Computed values

crystal	symmetry	system	theory	result	measured
LaFeS₃	R3m	at 1.5 GPa	DFT (PBE)	lattice parameter a 6.474 Å; cell length c 7.954 Å; ρ 5.020 g/cm³; avg. NN distance r_NN 2.376 Å; minimum distance from Fe to its nearest neighbors 2.212 Å; maximum distance from Fe to its first-shell neighbors 2.421 Å	-
ordered Na₀.₅Li₀.₅TaO₃	R3	-0.75% uniaxial strain along [0001]	DFT (PBE)	lattice parameter a 5.408 Å; cell length c 13.79 Å; ρ 6.957 g/cm³; avg. NN distance r_NN 2.003 Å; minimum distance from Na to its nearest neighbors 2.319 Å; maximum distance from Na to its first-shell neighbors 2.587 Å	-
BiCuSeO	P4/nmm	-	DFT (PBEsol)	lattice parameter a 3.899 Å; cell length c 8.888 Å; ρ 9.034 g/cm³; avg. NN distance r_NN 2.404 Å; minimum distance from Se to its nearest neighbors 2.485 Å; maximum distance from Se to its first-shell neighbors 2.485 Å	a = 3.921, c = 8.913 Å (298 K), density = 8.9 g/cm³ (298 K, theoretical density from unit cell)
HfOsSi	P6̄2m	-	r2SCAN meta-GGA	lattice parameter a 6.601 Å; cell length c 3.717 Å; ρ 14.09 g/cm³; avg. NN distance r_NN 2.568 Å; minimum distance from Si to its nearest neighbors 2.471 Å; maximum distance from Si to its first-shell neighbors 2.748 Å	-
Ti₄CrC₅	R3̄m	-0.5% biaxial strain in the (0001) plane	DFT (PBE)	lattice parameter a 3.008 Å; cell length c 37.18 Å; ρ 5.188 g/cm³; avg. NN distance r_NN 2.122 Å; minimum distance from Cr to its nearest neighbors 2.070 Å; maximum distance from Cr to its first-shell neighbors 2.070 Å	-
Ni₃Fe	R3̄m	-3.6% uniaxial strain along [0001]	DFT (PBEsol)	lattice parameter a 2.482 Å; cell length c 23.31 Å; ρ 9.287 g/cm³; avg. NN distance r_NN 2.414 Å; minimum distance from Fe to its nearest neighbors 2.413 Å; maximum distance from Fe to its first-shell neighbors 2.482 Å	-
HfV₂H₄	I4₁/a	-1.5% biaxial strain in the (001) plane	r2SCAN meta-GGA	lattice parameter a 5.310 Å; cell length c 7.929 Å; ρ 8.451 g/cm³; avg. NN distance r_NN 1.820 Å; minimum distance from V to its nearest neighbors 1.788 Å; maximum distance from V to its first-shell neighbors 1.812 Å	-
ThCu₂Sn₂	P4/nmm	+2% biaxial strain in the (001) plane	r2SCAN meta-GGA	lattice parameter a 4.530 Å; cell length c 10.27 Å; ρ 9.403 g/cm³; avg. NN distance r_NN 2.710 Å; minimum distance from Th to its nearest neighbors 3.322 Å; maximum distance from Th to its first-shell neighbors 3.527 Å	-
MnPS3	C2/m	-1.5% uniaxial strain along [100]	rev-vdW-DF2	lattice parameter a 5.904 Å; cell length b 10.45 Å; cell length c 6.688 Å; ρ 3.061 g/cm³; avg. NN distance r_NN 2.144 Å; minimum distance from P to its nearest neighbors 2.037 Å	MnPS3 (C2/m): a = 6.077, b = 10.524, c = 6.796 Å (on the paper's own axes)
Zn₂ScAl₃O₈	R3̄m	-0.8% biaxial strain in the (0001) plane	DFT (PBEsol)	lattice parameter a 5.736 Å; cell length c 14.68 Å; ρ 4.581 g/cm³; avg. NN distance r_NN 1.936 Å; minimum distance from Sc to its nearest neighbors 2.063 Å; maximum distance from Sc to its first-shell neighbors 2.063 Å	-
YSc₂In₃N₆	C2/m	+1% biaxial strain in the (010) plane	DFT (PBEsol)	lattice parameter a 14.47 Å; cell length b 3.277 Å; cell length c 6.524 Å; ρ 6.713 g/cm³; avg. NN distance r_NN 2.276 Å; minimum distance from Y to its nearest neighbors 2.330 Å	-
In₂Au₂O₃S₃	C2	+2% biaxial strain in the (100) plane	DFT (PBEsol)	lattice parameter a 13.10 Å; cell length b 4.120 Å; cell length c 8.519 Å; ρ 7.141 g/cm³; avg. NN distance r_NN 2.092 Å; minimum distance from O to its nearest neighbors 2.081 Å	-
HfTaTiVSi₈	Cm	+2% uniaxial strain along [010]	DFT (PBEsol)	lattice parameter a 15.24 Å; cell length b 3.617 Å; cell length c 7.105 Å; ρ 6.544 g/cm³; avg. NN distance r_NN 2.499 Å; minimum distance from Si to its nearest neighbors 2.351 Å	-
HfZrCN	Cm	-0.8% uniaxial strain along [100]	DFT-LDA	lattice parameter a 10.59 Å; cell length b 3.228 Å; cell length c 9.109 Å; ρ 10.44 g/cm³; avg. NN distance r_NN 2.258 Å; minimum distance from C to its nearest neighbors 2.244 Å	-
ordered ZnSn₀.₅Ge₀.₅O₃	R3	at 4 GPa	DFT (PBE)	lattice parameter a 5.182 Å; cell length c 13.91 Å; ρ 6.439 g/cm³; avg. NN distance r_NN 1.961 Å; minimum distance from O to its nearest neighbors 1.898 Å; maximum distance from O to its first-shell neighbors 2.258 Å	-
Y₃LuO₆	R3	+3.6% biaxial strain in the (0001) plane	DFT (PBE)	lattice parameter a 5.971 Å; cell length c 14.64 Å; ρ 5.928 g/cm³; avg. NN distance r_NN 2.278 Å; minimum distance from Y to its nearest neighbors 2.285 Å; maximum distance from Y to its first-shell neighbors 2.382 Å	-